rhombohedral rhodium platinum antimonide (RhPt₃Sb₈) [R3̄] by r²SCAN → formation energy -0.50 eV/atom
orthorhombic lanthanum zinc silicide (La₃ZnSi₂) [Pnma] by r²SCAN → formation energy -0.67 eV/atom
hexagonal TbHSe [P6̄m2] by r²SCAN → formation energy -1.69 eV/atom
Ca2AuSb [P4/mmm] by r2SCAN+rVV10 → formation energy -0.94 eV/atom
NaTiI4 [P2/m] by r2SCAN+U+rVV10 → formation energy -1.09 eV/atom
orthorhombic Y₂Co₂Cu intermetallic [Immm] by r²SCAN → formation energy -0.11 eV/atom
trigonal cesium potassium rhodium chloride (CsKRhCl₆) [P312] by r2SCAN+rVV10 → formation energy -1.41 eV/atom
monoclinic ZrNiZn₁₁ intermetallic [C2/m] by r²SCAN → formation energy -0.20 eV/atom
C4H9NO3 [P212121] by r2SCAN+rVV10 → formation energy -0.55 eV/atom; vs observed: formation enthalpy -776.3 kJ/mol
CaCu4Sn2 [I4/mcm] by r²SCAN → formation energy -0.22 eV/atom
rhombohedral silver cobalt selenide (AgCoSe₂) [R3̄m] by r²SCAN → formation energy -0.24 eV/atom
monoclinic cesium lanthanum thulium selenide (Cs₃LaTm₂Se₆) [C2/m] by r2SCAN+rVV10 → formation energy -2.04 eV/atom
trigonal cesium rubidium zirconium fluoride (CsRbZrF₆) [P3̄1c] by r²SCAN → formation energy -3.64 eV/atom
monoclinic C₁₀H₁₂F₆O₆ [P2₁/c] by r2SCAN+rVV10 → formation energy -0.85 eV/atom
monoclinic VAg₃Cl₂F₆ [C2/m] by r²SCAN → formation energy -1.92 eV/atom
monoclinic barium copper fluoride (Ba₂Cu₅F₁₄) [C2/c] by r2SCAN+U → formation energy -2.57 eV/atom
trigonal silver copper tin fluoride (AgCuSnF₆) [P3̄1c] by r²SCAN → formation energy -1.99 eV/atom
monoclinic silver iridium bromide (AgIrBr₄) [C2/m] by r2SCAN+rVV10 → formation energy -0.37 eV/atom
tetragonal gadolinium copper silicide (GdCu₂Si₂) [I4/mmm] by r²SCAN → formation energy -0.61 eV/atom
monoclinic Ag₃In₂As₃O₁₂ [C2/c] by r²SCAN → formation energy -1.26 eV/atom
orthorhombic BaH₄Se₃ [Pmc2₁] by r2SCAN+rVV10 → formation energy -0.63 eV/atom
orthorhombic barium bismuth copper oxide (Ba₂BiCu₄O₈) [Cmmm] by r2SCAN+U → formation energy -1.47 eV/atom
triclinic PtC₁₀N₂H₈Cl₄ [P1̄] by r2SCAN+rVV10 → formation energy -0.15 eV/atom
hexagonal titanium zinc indium oxide (Ti₄ZnInO₂) [P6̄m2] by r²SCAN → formation energy -1.42 eV/atom
hexagonal LaPt₃Zn₂ intermetallic [P6/mmm] by r²SCAN → formation energy -0.93 eV/atom
trigonal Pd₇Cu₄Ga intermetallic [P3̄m1] by r²SCAN → formation energy -0.22 eV/atom
CsNpI6 [R-3m] by r2SCAN+U → formation energy -1.09 eV/atom
orthorhombic strontium nickel phosphide (Sr₃Ni₄P₄) [Immm] by r²SCAN → formation energy -0.87 eV/atom
hexagonal VTiCP [P6₃mc] by r²SCAN → formation energy -0.98 eV/atom
Sc4RhGa12 [Im-3m] by r²SCAN → formation energy -0.58 eV/atom
tetragonal Ti₃Mn₂Cu intermetallic [P4/mmm] by r²SCAN → formation energy -0.12 eV/atom
monoclinic yttrium iron chromium oxide (Y₂FeCrO₆) [P2₁/c] by r2SCAN+U → formation energy -3.04 eV/atom